Simulation summary

Calculations on Li2TiWO6 in R3 (-2.4% uniaxial strain along [0001]) with PBEsol yield a theoretical energy band gap of 2.86 eV.

With PBEsol, we obtain for α-Ge3N4 (under biaxial strain of -2.4% in the (0001) plane) an E(ε) − E(0) of 15.76 meV per atom and a mean in-plane stress (negative in compression) of -8.508 GPa.

With PET-OMat-S (machine-learned potential), we obtain for tetragonal Mn2ZnAl in P4/mmm (+1.6% [001] uniaxial strain, lateral dimensions fixed) an E(ε) − E(0) of 1.547 meV per atom and a uniaxial stress (tension positive) of 2.188 GPa.

Calculations on rock-salt RbF in Fm-3m with HSE06@PBE yield a theoretical energy band gap of 7.56 eV. When RbF (Fm-3m) is measured, the band gap is 10.35 eV (NaCl structure).

Calculations on trigonal Ge2ScGaS5 in P3m1 (under 2 GPa pressure) with rev-vdW-DF2 yield a theoretical energy band gap of 0.00 eV.

Calculations on InGaSe3 in R32 with PBE yield a cell volume per atom of 24.4 Å³ per atom.

With LDA, we obtain for 1T-PtSe2 in P-3m1 (under biaxial strain of -2.25% in the (0001) plane) a minimum optical phonon frequency ω_min at the Γ point (imaginary modes negative) of 169.8 cm-1.

Calculations on hexagonal NbTiS4 in P-6m2 with PBE+D3(BJ) yield a minimum optical phonon frequency ω_min at the Γ point (imaginary modes negative) of 26.51 cm-1.

Calculations on In3B5N8 in P3m1 with PBE+D3(BJ) yield a theoretical energy band gap of 0.00 eV.

With r²SCAN, we obtain for monoclinic ordered ZnS0.75Se0.25 in Pm (uniaxial strain ∥ [001]: +0.75%) a hole effective mass (harmonic mean over directions) of 0.442 m_0, an E(ε) − E(0) of 0.290 meV per atom and a uniaxial stress (tension positive) of 0.674 GPa.

With PBE, we obtain for B2 TiRu in Pm-3m a formation energy from the elements of -0.75 eV per atom. Experiment gives it a formation enthalpy of -154 kJ/mol (calorimetry).

With PBE, we obtain for orthorhombic ordered Ca0.5Sr0.5HfO3 in Amm2 a theoretical lowest direct bandgap of 4.255 eV.

Calculations on orthorhombic Rh2Sn in Pnma with r²SCAN yield a cell volume per atom of 15.8 Å³ per atom. When it is measured, the volume is 15.94 Å³/atom (diffraction).

Calculations on cubic Sr2RuSnO6 in Fm-3m with MACE-MPA-0 (machine-learned potential) yield a cell volume per atom of 13.3 Å³ per atom.

Calculations on orthorhombic ordered AlP0.4As0.4Sb0.2 in Imm2 with SevenNet-l3i5+D3(BJ) (machine-learned potential) yield a θD^el of 352.8 K.

With r2SCAN+rVV10, we obtain for L11 NiCu in R-3m (under 4.5 GPa pressure) (remark: doubtful) a near-Fermi-level density of states (DOS, window half-width ≈ 0.2 eV) of 0.766 states/eV per atom.